crystal, space group, system, functional, remark, result, experiment
triclinic H₂PbAlO₂F₃, "P1̄, no. 2", under biaxial strain of -2.4% in the (001) plane, DFT-PBE, -, mean atomic volume 11.2 A^3/atom, unstrained H2PbAlO2F3 (P-1): volume 11.03 Å³/atom (diffraction)
ScSi2NbO8, I-4m2, -, DFT-r2SCAN, -, theoretical smallest valence-to-conduction band gap at the same k-point 3.591 eV, -
CdCl₂, -, "sheet, +3% in-plane uniaxial strain perpendicular to the shortest lattice vector, other dimensions fixed", DFT-PBE, without LO-TO splitting, maximum zone-center phonon frequency (no LO-TO splitting) 217 cm-1, -
alpha-MgCl2, R-3m, -, PET-MAD-S 1.6+D3(BJ) (machine-learned potential), -, mean atomic volume 22.1 A^3/atom, volume 21.88 Å³/atom (diffraction)
rhombohedral In₇P₄As₃, "R3m, no. 160", -, PET-OMat-S (machine-learned potential), without LO-TO splitting, maximum zone-center phonon frequency (no LO-TO splitting) 306 cm-1, -
ZrNCl, R-3m, -3% biaxial strain in the (0001) plane, PET-OMat-S+D3(BJ) (machine-learned potential), -, mean atomic volume 16.5 A^3/atom, unstrained ZrNCl (R-3m): volume 17.29 Å³/atom (diffraction)
PtNiSi, F-43m, +1.5% biaxial strain in the (110) plane, DFT-PBEsol, -, "D(E) averaged from about 0.2 eV below to about 0.2 eV above EF 0.498 states/eV per atom; average band velocity magnitude at EF 5.712 10⁵ m/s; average in-plane normal stress (+ tensile, − compressive) 3.125 GPa", -
orthorhombic ordered Sn₀.₅Ge₀.₅O₂, "Cmmm, no. 65", under biaxial strain of -2% in the (001) plane, HSE06@PBE, -, theoretical smallest valence-to-conduction band gap at the same k-point 2.574 eV, -
rhombohedral Li₄AuCuSb₂, "R3m, no. 160", under biaxial strain of +1% in the (0001) plane, DFT-PBEsol, -, mean atomic volume 16.5 A^3/atom, -
NiMn, P4/mmm, on the lattice of PtMn, DFT-r2SCAN, -, D(E) averaged from about 0.4 eV below to about 0.4 eV above EF 0.595 states/eV per atom; frequency of the highest optical mode at Γ in the computed cell 186.7 cm-1; maximum site-projected spin moment 4.092 μ_B, -
trigonal CoCuGa₃, "P3m1, no. 156", -, PET-OMat-S (machine-learned potential), -, mean atomic volume 14.5 A^3/atom, -
trigonal ordered HgS₀.₇₅Se₀.₂₅, "P3m1, no. 156", -, DFT-PBEsol, -, lowest optical-branch frequency at the BZ center (negative for an imaginary mode) 19.81 cm-1, -
monoclinic ordered PdNiGe₀.₅Si₁.₅, "Pm, no. 6", -, SevenNet-l3i5 (machine-learned potential), -, formation enthalpy -0.46 eV atom⁻¹, -
tetragonal Th₂Si, "I4/mcm, no. 140", -, DFT-r2SCAN, -, theoretical E_gap 0.00 eV, -
Ba2TiTaO6, Fm-3m, -, DFT-PBE, -, mean atomic volume 13.6 A^3/atom, -
h-MgO, "P6₃/mmc, no. 194", -, DFT-HSE06, -, theoretical smallest valence-to-conduction band gap at the same k-point 4.868 eV, MgO (Fm-3m): band gap 7.8 eV